Calculated properties

The (100) surface of AlGa2InO6 in C2/c (film 9.3 angstroms in thickness) was studied in sX-LDA, where its calculated energy band gap equals 3.97 eV. TiMo2Si5Ge in C2 was studied in r2SCAN-L (remark: doubtful: it includes the strain energy of another functional's geometry), where its mixing energy relative to TiMo2Ge6 and TiMo2Si6 in the C222 structure equals 16.38 meV/atom. Nitrogen at the selenium position (N_Se) in Ti5Se4 in I4/m (1/12 substitution) was studied in MS-B86bl, where its electronic DOS in a window of about ±0.4 eV centered on the Fermi energy equals 0.719 states/eV per atom. Mercury at the gold position (Hg_Au) in fluorite-type In2Au (1/8 substitution) was studied in r2SCAN-L, where its electronic DOS in a window of about ±0.4 eV centered on the Fermi energy equals 0.330 states/eV per atom. Within HSE06 hybrid DFT, the neutral nickel vacancy (V_Ni) (next to 10 Ni and 2 Sb) in Ni8Sb in I4/mmm (supercell of 27 atoms, under nickel-rich conditions) (remark: doubtful: it includes the strain energy of another functional's geometry) is found to have a formation enthalpy of 0.59 eV. Lead at the indium position (Pb_In) (site 1 of 2) in In2CdS2Se2 in C2 (1/10 substitution) was studied in PET-OMat-S (machine-learned potential), where its substitution energy E_sub equals 1.35 eV. Within r2SCAN+D3(BJ), BiLaO2IBr in Imm2 is found to have a ΔH_f of -2.31 eV per atom. Aluminum at the zinc position (Al_Zn) (6-fold site) in Zn5AuY2 in P21/m (1/20 substitution) was studied in GGA-PBEsol, where its substitution energy E_sub equals -0.10 eV. Within r2SCAN meta-GGA, a neutral Se vacancy (site 2 of 2) in Sc4BiAsSe2 in P2/m (32-atom cell) is found to have an electronic DOS in a window of about ±0.4 eV centered on the Fermi energy of 0.488 states/eV per atom. Within SOGGA, chalcopyrite InAgSe2 in I-42d is found to have a mean atomic volume of 27.0 Å3/atom. Measurements on it find a volume of 27.27 Å³/atom (diffraction). Mo3Zn2O8 in P63mc was studied in r2SCAN meta-GGA (remark: doubtful: a label or description may not fit the structure that was computed), where its a-axis lattice constant equals 5.757 Å and its unit-cell edge length c equals 10.43 Å. In experiments on Mo3Zn2O8 (P63mc), a = 5.759, c = 9.903 Å (diffraction). The (101) surface of PbCsCl2Br in P4/mbm (film 9.4 angstroms in thickness) was studied in SCAN+rVV10, where its electron affinity (EA) equals 2.70 eV. Phosphorus at the nitrogen position (P_N) (next to 3 Al and 1 Sc) in AlGaScN3 in P63mc (1/18 substitution) was studied in CAM-B3LYP, where its calculated max. energy gap near E_F equals 6.347 eV and its calculated HOMO-LUMO energy gap ΔE_HL equals 6.347 eV. A neutral H interstitial in Ga7AlP8 in Pm (32-atom cell, from the pure elements) was studied in HSE06 hybrid DFT (remark: doubtful: it includes the strain energy of another functional's geometry), where its formation enthalpy equals 2.14 eV. Within r2SCAN meta-GGA, AgRhTe4 in P2/m is found to have an a-axis lattice constant of 5.301 Å, a cell length b of 4.084 Å and a unit-cell edge length c of 7.518 Å. The (10-10) surface of InPdTi in P63/mmc (film 16.0 angstroms in thickness) was studied in TASK, where its electron work function equals 4.49 eV. Within r2SCAN meta-GGA, the (11-20) surface of CuLiNaF6 in P312 (film 7.5 angstroms in thickness) is found to have an electron affinity (EA) of 7.93 eV. Within BEEF-vdW, the (110) surface of In2Pt2Sr in C2/m (film 12.1 angstroms in thickness) (remark: doubtful: it includes the strain energy of another functional's geometry) is found to have a surface energy per unit area of 0.79 J/m2. Within HSE06 hybrid DFT, the neutral silicon vacancy (V_Si) (site 2 of 3) in AuPt3Sr2Si4 in P-4m2 (supercell size: 40 atoms) is found to have an electronic DOS in a window of about ±0.4 eV centered on the Fermi energy of 0.377 states/eV per atom. Within HISS, molybdenum at the tantalum position (Mo_Ta) in TaS2 in R-3m (1/8 substitution) is found to have an electronic DOS in a window of about ±0.4 eV centered on the Fermi energy of 0.390 states/eV per atom. Sulfur at the chlorine position (S_Cl) (next to 1 Mg and 2 Mn) in a sheet of MnMg2Cl6 (1/18 substitution) was studied in GGA-PBEsol, where its substitution energy E_sub equals 1.71 eV. Within GGA-PBEsol, the (001) surface of BiF2Cl in Cmcm (7.2 Å film) is found to have an electron affinity (EA) of 4.67 eV. The neutral molybdenum vacancy (V_Mo) (site 2 of 2) in Mo2WTaN4 in C2 (supercell size: 24 atoms) was studied in HSE06 hybrid DFT, where its electronic DOS in a window of about ±0.4 eV centered on the Fermi energy equals 0.233 states/eV per atom. Strontium at the indium position (Sr_In) (site 1 of 3) in In2Pt3 in P63/mmc (1/16 substitution) was studied in PET-OMat-S (machine-learned potential), where its substitution energy E_sub equals 0.06 eV. A neutral Mg interstitial in Mg3ZnAl3Ge2 in P31m (27-atom cell) was studied in r2SCAN meta-GGA, where its maximum host-atom displacement Δr_max equals 2.572 Å. Within r2SCAN meta-GGA, a neutral zinc antisite on the yttrium site (Zn_Y) (next to 2 Se, 3 Te and 1 Zn) in ZnY8Te4Se3 in R-3m (supercell size: 32 atoms) is found to have an electronic DOS in a window of about ±0.4 eV centered on the Fermi energy of 0.384 states/eV per atom. Within AM05, AlGaIn4Sb6 in P3m1 is found to have a calculated HOMO-LUMO energy gap ΔE_HL of 0.000 eV. Within DFT-LDA, the (100) surface of Au4ZnGe in Fddd (9.4 Å film) (remark: doubtful: it includes the strain energy of another functional's geometry) is found to have a surface energy per unit area of 1.05 J/m2. TiIrGe in P-62m was studied in r2SCAN meta-GGA, where its electronic DOS in a window of about ±0.4 eV centered on the Fermi energy equals 0.636 states/eV per atom. Within r2SCAN meta-GGA, the (100) surface of Zn3CdO4 in I-42m (film 9.4 angstroms in thickness) is found to have a valence band maximum below the vacuum level of 6.52 eV. The (110) surface of PdTa5 in P4/mmm (film 9.3 angstroms in thickness) was studied in HSE06 hybrid DFT (remark: doubtful: it includes the strain energy of another functional's geometry), where its surface energy per unit area equals 2.57 J/m2. Within HSE06 hybrid DFT, the (001) surface of ZrF4 in P21/c (film 15.3 angstroms in thickness) is found to have a valence band maximum below the vacuum level of 11.60 eV.